Calculated properties

According to r2SCAN, Mg2Zn3O5 (R-3m) has a formation energy of -2.2 eV per atom.
At the PBEsol+DMFT level, Ba2CoCu2Ir3 (Pm, no. 6) shows a calculated band gap of 0.0 eV.
At the r2SCAN level, CrMo3Ti2V6 (Immm, no. 71) shows a volume of 14 Å³ per atom.
According to r2SCAN+rVV10, monoclinic O3W (P21/c, no. 14) (-1% uniaxial strain along [100]) has a volume of 13 Å³ per atom. Experiment gives unstrained O3W (P21/c) a volume of 13.24 Å³/atom (diffraction).
At the r2SCAN level, ordered In0.75Al0.25As (P3m1, no. 156) shows a volume of 27 Å³ per atom.
According to r2SCAN+SOC, CHfTi (Pmn21, no. 31) has a density of states within about 0.2 eV of the Fermi level of 0.568 states/eV per atom.
At the LDA level, ordered Bi2S0.5Se0.5Te2 (Cm, no. 8) (remark: doubtful: it includes the strain energy of another functional's geometry) shows a formation energy of -0.2 eV per atom.
According to r2SCAN, RaS2 (C2/c, no. 15) (+1.6% biaxial strain in the (001) plane) has a lowest optical phonon at the zone centre (negative if imaginary) of 51.28 cm⁻¹.
According to PET-OMAD-S (machine-learned potential), As2GaIn2P (Imm2, no. 44) has a shear modulus (Hill average) of 28.97 GPa, a Young's modulus (Hill average) of 74.88 GPa, a Poisson's ratio (Hill average) of 0.292, a Vickers hardness (empirical estimate) of 4.375 GPa, a longitudinal speed of sound in a polycrystal of 4.336 km/s and a transverse speed of sound in a polycrystal of 2.349 km/s.
At the HSE06 level, B1 AsGa (remark: without LO-TO splitting) shows a highest zone-center phonon of 108 cm⁻¹. In the lab, AsGa (F-43m) shows a highest zone-centre phonon of 269.1 cm⁻¹ (polycrystal, 295 K, micro-Raman).
According to LDA, CdCsNaSe2 (I-4m2, no. 119) has a volume of 28 Å³ per atom.
According to PBEsol, Ag2MnInO4 (C2/m) has a volume of 13 Å³ per atom.
According to AM05, AlHfNiZn (P63mc, no. 186) has a density of states within about 0.2 eV of the Fermi level of 0.344 states/eV per atom.
According to vdW-DF-cx, In2Se5 (I4/m, no. 87) has a formation energy of -0.3 eV per atom.
According to PET-OMat-S (machine-learned potential), CoNb2Ta2 (I4/mmm, no. 139) has a volume of 17 Å³ per atom.
According to mBEEF, Au3Pd2 (I4/mmm, no. 139) (remark: doubtful) has a density of states within about 0.2 eV of the Fermi level of 0.467 states/eV per atom.
At the MACE-MPA-0 (machine-learned potential) level, GeO4Sr2 (P21/m, no. 11) shows a formation energy of -2.6 eV per atom.
According to LDA, Ag4SbSn (P4/mmm, no. 123) has a calculated band gap of 0.0 eV.
At the HISS level, Co2GaRu (Fm-3m, no. 225) shows a volume of 13 Å³ per atom.
According to r2SCAN, TlSe-type InTe2Tl (at 6 GPa) has a volume of 29 Å³ per atom. As measured, InTe2Tl (I4/mcm) at ambient pressure has a volume of 32.28 Å³/atom (diffraction).
At the HSE06 level, RbS2Y (P63/mmc, no. 194) shows a volume of 27 Å³ per atom. In experiments on RbS2Y (R-3m), the volume is 26.95 Å³/atom (302 K, diffraction).
According to TM, Bi5O4Y3 (C2, no. 5) has a density of states within about 0.4 eV of the Fermi level of 0.345 states/eV per atom.
According to MS-B86bl, V3W (Cmcm, no. 63) has a volume of 14 Å³ per atom.
At the HSE06 level, CoPtF6 (R-3) shows a lattice constant a of 5.145 Å, a lattice constant c of 13.63 Å, a density of 5.869 g/cm³, a mean distance to the nearest neighbour of 1.947 Å, a shortest distance from Co to its first shell of neighbours of 2.037 Å and a longest distance from Co to its first shell of neighbours of 2.037 Å. Experiment gives it a = 5, c = 13.82 Å (LiSbF6 type, powder) and a density of 6.09 g/cm³ (LiSbF6 type, powder).
According to r2SCAN, AlC2GeMo4 (P-6m2, no. 187) has a formation energy of -0.1 eV per atom.
At the optB86b-vdW level, ordered Hf0.5Zr0.5TaGe (I4mm, no. 107) (+1% uniaxial strain along [110]) shows a calculated band gap of 0.0 eV.
At the r2SCAN level, RhTeY (F-43m, no. 216) shows a volume of 23 Å³ per atom.
At the PBEsol level, Mo2NiRu (Cmmm, no. 65) shows a density of states within about 0.2 eV of the Fermi level of 0.737 states/eV per atom, a mean Fermi velocity of 4.289 10⁵ m/s, a shear modulus (Hill average) of 124.7 GPa, a Young's modulus (Hill average) of 326.1 GPa, a Drude plasma energy (mean over directions) of 6.373 eV and a resistivity times mean free path, ρλ (mean over directions) of 7.266 10⁻¹⁶ Ω m².
According to HSE06, MgYScPt2 (I-4m2) has a lowest optical phonon at the zone centre (negative if imaginary) of 62.14 cm⁻¹.
According to PBEsol, AcAg2BSe4 (I222, no. 23) has a bulk modulus of 66 GPa.
At the HSE06 level, CoAl3 (P63/mmc) shows a bulk modulus of 143 GPa.
At the PBEsol level, Au2MoNb2 (I4/mmm, no. 139) shows a formation energy of -0.2 eV per atom.